Computed values

[HSE06+D3(BJ)] C28H16N2 in C2/c, No. 15: volume = 10.1 Å³/atom; vs observed: volume 10.38 Å³/atom (190 K, diffraction)
[r2SCAN+D3(BJ)] C25H20BrNO3 in P1, at 1.5 GPa (remark: doubtful: the cell isn't fully relaxed; without LO-TO splitting): top optical phonon = 3275 cm-1